4H-SiC (-1.5% biaxial strain in the (10-10) plane) was studied in PET-MAD-S 1.6+D3(BJ) (machine-learned potential), where its total energy per atom referenced to zero strain equals 7.754 meV atom⁻¹ and its mean biaxial stress (tension positive) equals -8.172 GPa. Within DFT-PBEsol, cubic pyrochlore Ta2Ca2O7 (-0.75% biaxial strain in the (111) plane) is found to have a calculated band-gap energy of 2.35 eV. tetragonal Hf2SrBaO6 (space group No. 123) (-1% uniaxial strain along [110]) was studied in DFT-r2SCAN, where its unit cell dimension a equals 4.121 angstrom, its cell length c equals 8.281 angstrom, its mass per unit volume equals 8.004 g/cc, its average nearest-neighbour interatomic distance equals 2.225 angstrom, its shortest Hf nearest-neighbour distance equals 2.042 angstrom and its distance from Hf to its farthest first-shell neighbor equals 2.098 angstrom. Within DFT-PBEsol, TaNbAsP (space group Imm2) (+3% biaxial strain in the (010) plane, other dimensions held) is found to have an average v_F of 3.207 10⁵ m/s, a total energy per atom referenced to zero strain of 35.38 meV atom⁻¹ and a mean biaxial stress (tension positive) of 11.04 GPa. Within MACE-MPA-0+D3(BJ) (machine-learned potential), tetragonal BiOCl (space group No. 129) is found to have an average volume per atom of 18.6 Å^3/atom. In the lab, it shows a volume of 18.49 Å³/atom (293 K, diffraction). Within HSE06@PBE, trirutile Ta2MgO6 (at 12 GPa) is found to have a calculated minimum direct band gap of 5.031 eV. When Ta2MgO6 (P42/mnm) at ambient pressure is measured, the band gap is 4.28 eV (absorption edge in optical transmission). Within DFT-PBEsol, cubic Ba3GeS4 (space group No. 221) (on the lattice of Ba3SnS4) is found to have an average nearest-neighbour interatomic distance of 3.115 angstrom and a ⟨d_NN⟩ (Ge site, 6-fold coordination) of 3.115 angstrom. Within DFT-PBE, orthorhombic AlNb (space group No. 65) is found to have an average volume per atom of 16.8 Å^3/atom. Cs4HfSnCl12 (space group R-3m) (-1.5% biaxial strain in the (10-10) plane) was studied in HSE06@PBE, where its calculated band-gap energy equals 4.30 eV. Within DFT-PBE, tetragonal VTaO5 (space group No. 107) is found to have an average volume per atom of 17.3 Å^3/atom. Experiment gives VTaO5 (Pnma) a volume of 16.19 Å³/atom (diffraction). rhombohedral InBP2 (space group No. 160) was studied in PW91, where its average volume per atom equals 18.9 Å^3/atom. Within DFT-PBEsol, orthorhombic AgCoSi2 (space group No. 26) (-1% biaxial strain in the (100) plane) is found to have an average volume per atom of 13.6 Å^3/atom. orthorhombic NdOBr (space group No. 67) was studied in DFT-PBEsol (remark: doubtful: the gap is so narrow that the bands may be inverted), where its conduction-band effective mass equals 4.90 m0. Within DFT-PBEsol, rock-salt SrO is found to have an average volume per atom of 16.8 Å^3/atom. In the lab, it shows a volume of 17.19 Å³/atom (298 K, diffraction). Within BLYP, L1₁-ordered CuPt (-1% biaxial strain in the (0001) plane) is found to have an average volume per atom of 14.8 Å^3/atom. rhombohedral ZnGaInO4 (space group No. 160) (+1.6% biaxial strain in the (0001) plane) was studied in RPBE, where its conduction-band effective mass equals 0.19 m0. In the lab, unstrained ZnGaInO4 (amorphous) shows an electron mass of 0.34 m_e.